crystal, symmetry, system, theory, remark, result, lab value
InGaAl4As6, C222, -, PBEsol+D3(BJ), doubtful, average electron effective mass 0.15 m0, -
orthorhombic Ba3TaTi2O9, #65, "neutral titanium vacancy (VTi), pure-element reservoirs, 30-atom supercell", DFT-r2SCAN, doubtful: it includes the strain energy of another functional's geometry, formation energy 10.38 eV, -
AgBiCl4, -, freestanding sheet, DFT-PBE, -, ionization potential 6.20 eV, -
Sn3Si15Ge16Sb2, Cm, close pair, DFT-PBEsol, doubtful: it includes the strain energy of another functional's geometry, pair interaction energy (negative = attractive) 0.028 eV, -
InS, -, "neutral In vacancy in a sheet, 36-atom cell", DFT-PBEsol, "doubtful: the moment doesn't fit the electron count, so bands are partly filled on this k-mesh", net magnetic moment of the simulation cell (spin only) 0.535 μB; largest on-site spin moment 0.024 μB, -
delta3-MoN, -, "oxygen incorporated on the nitrogen sublattice (ON) (site 2 of 2), 1 of 16 replaced", DFT-PBE, -, mean density of states in a window of roughly ±0.4 eV centred on EF 0.389 states/eV per atom, -
delafossite AgAlO2, R-3m, "(11-20) surface, 8.7 Å film", HSE06@PBE, -, calculated band-gap energy 2.67 eV, "bulk AgAlO2 (3-layer polytype, R-3m): band gap = 3.2 eV (powder, diffuse reflectance)"
TaV2NbO10, Amm2, -, DFT-PBE, -, atomic volume 15.9 Å^3/atom, -
orthorhombic ordered Zr1.5Hf1.5N4, #44, "neutral interstitial hafnium (Hf(i)), pure-element reservoirs, 28-atom supercell", DFT-PBE, -, formation energy 0.90 eV, -
tetragonal CrMo5Si2, #115, -, DFT-PBE, -, atomic volume 14.3 Å^3/atom, -
orthorhombic ordered SnS1.5Se0.5, #46, "antimony incorporated on the selenium sublattice (SbSe), 1 of 4 replaced", DFT (LDA), doubtful: it includes the strain energy of another functional's geometry, substitution energy E_sub 1.42 eV, -
rock-salt BaO, Fm-3m, "(110) surface, 7.8 Å film", DFT-PBEsol, -, vertical distance between the film's topmost and bottommost nuclei 5.859 angstrom; smallest interatomic separation 2.489 angstrom, -